First-principles data

crystal  space group  system  theory  result  lab value
Mo2AsB  P-6m2  -  r²SCAN  compression modulus 232 GPa  -
β-Mg2Si  -  -1.2% uniaxial strain parallel to [111]  GGA-PBEsol  V/N 20.9 Å^3/atom  unstrained Mg2Si (Fm-3m): volume = 21.34 Å³/atom (diffraction)